Simulation summary

Formula  Symmetry  Case  Functional  Remark  Result  expt.
FePb2TaO6  Fm-3m, cubic  -  DFT (PBE)  not the ground state  largest atomic spin magnetic moment 4.018 μB  FePb2TaO6 (alloy, R3m): ordered moment 3.08 μB (for Fe, 10 K, neutron powder diffraction)
Hg2MnNiF10  P21/c, monoclinic  -  r2SCAN meta-GGA  -  largest atomic spin magnetic moment 2.880 μB  -
CaV2P2O10  Fdd2, orthorhombic  -  r2SCAN meta-GGA  -  largest atomic spin magnetic moment 1.090 μB  ordered moment 0.9 μB (powder, for V, 1.8 K, saturation magnetization per V)
Mg4MnO5  R-3m, rhombohedral  uniaxial [0001] strain of -0.8%  PBEsol+U  -  largest atomic spin magnetic moment 4.637 μB  -
MnCdTe2  R3m, rhombohedral  -  mBJ  not the ground state  largest atomic spin magnetic moment 4.422 μB  -
TaVS5  Pm, monoclinic  0.5 GPa  DFT-LDA  doubtful  largest atomic spin magnetic moment 0.001 μB  -
CrTiCN  Pm  -  DFT (PBEsol)  -  largest atomic spin magnetic moment 1.581 μB  -
BaSr2Mn2O6  I4/mmm, tetragonal  -  PBE+U  -  largest atomic spin magnetic moment 3.830 μB  -
CsFeS2  Immm, orthorhombic  (001) in-plane biaxial strain of +1.5%  DFT (PBEsol)  -  largest atomic spin magnetic moment 2.782 μB  -
Cu2CdSnO4  P-3m1, trigonal  (0001) in-plane biaxial strain of -0.75%  HSE06 hybrid DFT  -  largest atomic spin magnetic moment 0.214 μB  -
Ti3VO8  C2/m, monoclinic  +1.5% equibiaxial strain in (100), other strain components zero  DFT (PBEsol)  -  largest atomic spin magnetic moment 0.687 μB; strain energy Es 7.510 meV atom⁻¹; avg. in-plane stress (+ = tension) 7.758 GPa  -
VNbO4  P21, monoclinic  -  DFT (PBEsol)  doubtful  largest atomic spin magnetic moment 1.315 μB  -
MnBiScTe4  -  sheet  DFT (PBE)  -  largest atomic spin magnetic moment 4.228 μB  -
MnAlF5  Cmcm, orthorhombic  -  PBE+U  -  largest atomic spin magnetic moment 4.690 μB  MnAlF5 (phase not stated): ordered moment 4.05 μB (for Mn, 1.2 K)
silver chromium disulfide (AgCrS2)  R3m, rhombohedral  (0001) in-plane biaxial strain of +2%  HSEsol  -  largest atomic spin magnetic moment 2.814 μB  unstrained AgCrS2 (R3m): ordered moment 2.66 μB (for Cr, 1.5 K, neutron powder diffraction)
Pb2HfRuO6  P4/mmm, tetragonal  3 GPa  HSE06 hybrid DFT  doubtful: the cells may be in different spin or electronic states, so their differences needn't come from the stated change  largest atomic spin magnetic moment 1.231 μB  -
Li6MnO5  I4mm  -  PBE+U  -  largest atomic spin magnetic moment 3.050 μB  -
ScBiMn2O6  R3, rhombohedral  uniaxial [0001] strain of +1.2%  DFT-LDA  -  largest atomic spin magnetic moment 4.235 μB  -
CsVWO6  Imma  -  PBE+U  -  largest atomic spin magnetic moment 0.000 μB  -
CaMnS3  P63mc, hexagonal  -  DFT (PBE)  -  largest atomic spin magnetic moment 2.771 μB  -
InCoF4  P-43m, cubic  -  DFT (PBE)  -  largest atomic spin magnetic moment 2.466 μB  -
V3Ag2GaO8  C2/m, monoclinic  -  r2SCAN meta-GGA  -  largest atomic spin magnetic moment 1.810 μB  -
MnZnAl4Te8  C2  +0.5% biaxial strain in the (001) plane  DFT (PBEsol)  -  largest atomic spin magnetic moment 4.097 μB; strain energy Es 0.244 meV atom⁻¹; avg. in-plane stress (+ = tension) 0.259 GPa  -
rutile molybdenum(IV) oxide  -  -  PW91  -  largest atomic spin magnetic moment 1.697 μB  -
barium ruthenium trioxide (BaRuO3)  Imma, orthorhombic  lattice parameters set to SrRuO3 values  HSEsol  -  largest atomic spin magnetic moment 1.221 μB  -
InMnF3  R3m, rhombohedral  -  DFT (PBE)  -  largest atomic spin magnetic moment 4.385 μB  -
ilmenite-type manganese metagermanate  -  uniaxial ε_[0001] = -3.6%, ε⊥ = 0  r2SCAN meta-GGA  -  largest atomic spin magnetic moment 4.493 μB; uniaxial stress σ (positive in tension) -10.16 GPa  unstrained MnGeO3 (R-3): ordered moment 4.6 μB (for Mn, 4.2 K, time-of-flight neutron powder diffraction)
Ti3FeCo8  P63mc, hexagonal  -  DFT (PBE)  -  largest atomic spin magnetic moment 2.170 μB  -
HgFe2S4  Fd-3m, cubic  -  HSE06 hybrid DFT  -  largest atomic spin magnetic moment 1.164 μB  -
VFeNi6  Fm-3m, cubic  -  DFT (PBEsol)  -  largest atomic spin magnetic moment 3.034 μB  -
calcite-type cobaltous carbonate  -  -  DFT (PBEsol)  -  largest atomic spin magnetic moment 2.499 μB  -
cobalt monoselenide (CoSe)  P63/mmc, hexagonal  -  PW91  doubtful  largest atomic spin magnetic moment 0.183 μB  -